Simulation summary

Formula  Symmetry  System  Functional  Remark  Result  observed
CuZr  Cm  (010) biaxial strain, ε = -2%  DFT (PBEsol)  -  average volume per atom 17 A^3/atom  -
Ge$_{2}$HfRu$_{2}$Sr  Pmn2$_{1}$  uniaxial ε_[010] = +2%, ε$_{⊥}$ = 0  DFT (PBEsol)  -  density of states within about 0.4 eV of the Fermi energy 0.608 states/eV per atom  -
O$_{3}$SnZn  R3c  (0001) biaxial strain, ε = +1%  DFT (PBE)  -  elastic strain energy 2.180 meV per atom; average in-plane stress (tensile positive) 3.156 GPa  -
Mo4SSe4Te3  P3m1  +1% biaxial strain in the (0001) plane  r2SCAN+rVV10  -  average volume per atom 22 A^3/atom  -
AlN$_{2}$Nb  P$\bar{3}$m1  (0001) biaxial strain, ε = -2.4%  DFT (r2SCAN)  -  density of states within about 0.2 eV of the Fermi energy 0.213 states/eV per atom; elastic strain energy 24.43 meV per atom; average in-plane stress (tensile positive) -17.79 GPa  -
AgW$_{3}$  P2/m  at 7.5 GPa  DFT (PBE)  -  maximum distance from W to its first-shell neighbors 3.287 Å; volumetric strain -2.941 %  -
Fe2CuPt3Ni2  Pmmm  -  DFT (PBEsol)  not the ground state  E$_{f}$ -0.1 eV atom⁻¹  -
LaO$_{3}$Sc  P3m1  -  SevenNet-0 (machine-learned potential)  without LO-TO splitting  highest-frequency Γ mode without LO–TO splitting 589 1/cm  -
Cr$_{8}$O$_{13}$Tl  R$\bar{3}$  -  PBE+U  -  unit-cell parameter a 7.840 Å; lattice constant c 14.09 Å  -
cubic AlN  F$\bar{4}$3m  uniaxially strained by +0.75% along [111]  DFT (PBE)  without LO-TO splitting  highest-frequency Γ mode without LO–TO splitting 640 1/cm  AlN (F-43m): highest zone-centre phonon 646 cm⁻¹ (film, infrared spectroscopic ellipsometry)
Mn2AlP3  P-6m2  at 9 GPa  DFT (PBEsol)  -  unit-cell parameter a 3.530 Å; lattice constant c 6.994 Å; crystal density 5.055 g/cm^3; mean nearest-neighbour (NN) spacing 2.270 Å; average distance from the P site to the atoms in its nearest-neighbour shell 2.521 Å  -
CdMgO$_{3}$Zn  Cm  -  DFT (r2SCAN)  doubtful  reciprocal of the direction-averaged inverse hole effective mass 0.836 mₑ  -
CoNi$_{2}$  P$\bar{3}$m1  -  r2SCAN+rVV10  -  density of states within about 0.2 eV of the Fermi energy 1.010 states/eV per atom; Fermi-surface average of v$_{F}$ 3.583 10⁵ m/s; spin polarization near the Fermi level -72.81 %; highest spin moment of any atom 1.916 Bohr magnetons  -
NbNiSi  P4$_{2}$22  -  DFT (PBE)  -  crystal density 6.379 g/cm^3; mean nearest-neighbour (NN) spacing 2.440 Å; unit-cell parameter a 5.720 Å; lattice constant c 5.718 Å  -
MgNiZn  Imma  at 9 GPa  PET-OMat-S (machine-learned potential)  -  average volume per atom 13 A^3/atom  -
Li3Cr2Fe2O8  C2/m  -  DFT (r2SCAN)  -  highest spin moment of any atom 4.090 Bohr magnetons  -